Task: estimate the PBE+U result for EuRhIn [Pnma].
Answer: largest spin moment on one atom 6.730 μB

Q: What does MACE-MPA-0 (machine-learned potential) give for LiBiTi2O6 [P4/mmm]?
A: The shear modulus (Hill average) is 74.16 GPa, the Young's modulus (Hill average) is 194.0 GPa, the elastic constant C11 is 285.6 GPa, the elastic constant C12 is 90.40 GPa, the elastic constant C13 is 117.0 GPa and the elastic constant C33 is 301.3 GPa.

Q: What does DFT-PBEsol give for L10 FePd [P4/mmm] (spins alternating (100) planes)?
A: The density of states within about 0.4 eV of the Fermi level is 1.090 states/eV per atom, the largest spin moment on one atom is 2.887 μB and the energy relative to the ferromagnetic start is 96.62 meV per Fe atom.
Experiment gives FePd (P4/mmm) an ordered moment of 3.01 μB (for Fe, extrapolated from room temperature to 0 K, by neutron diffraction).

Task: estimate the PET-OMAD-S (machine-learned potential) result for a 2D slab of Sn2SSe (-1.2% uniaxial strain along the shortest lattice vector).
Answer: energy relative to the unstrained cell 0.436 meV/atom and uniaxial stress, positive in tension -0.272 N/m

Task: estimate the Tersoff (force field) result for Ge5Si3 [P3m1] (biaxially strained by +1.5% in the (0001) plane, cell otherwise fixed) (remark: without LO-TO splitting).
Answer: top optical phonon 426 cm-1

Task: estimate the DFT-PBE result for Pb4Sn3S5Se2 [R3m] (biaxially strained by -2% in the (0001) plane).
Answer: volume 26.4 Å³/atom

Task: estimate the PET-MAD-S 1.6 (machine-learned potential) result for In5AlP4As2 [Cm].
Answer: bulk modulus 64 GPa

Task: estimate the PET-OMat-S (machine-learned potential) result for L12 PdAu3 [Pm-3m] (uniaxial [001] strain of -3%).
Answer: lowest optical phonon at the zone centre (negative if imaginary) 79.47 cm⁻¹

Task: estimate the DFT-PBEsol result for Li2AuCl3 [P-3m1].
Answer: hole mass (harmonic mean over directions) 1.173 m_e

Task: estimate the GFN1-xTB (tight binding) result for CSiGe2 [R3m].
Answer: volume 18.2 Å³/atom

Task: estimate the DFT-PBE result for Y2Sc3N5 [R-3m] (remark: doubtful: it includes the strain energy of another functional's geometry).
Answer: energy of formation -1.81 eV/atom

Task: estimate the PET-OMat-S (machine-learned potential) result for CdCrS2 [R3m].
Answer: volume 23.3 Å³/atom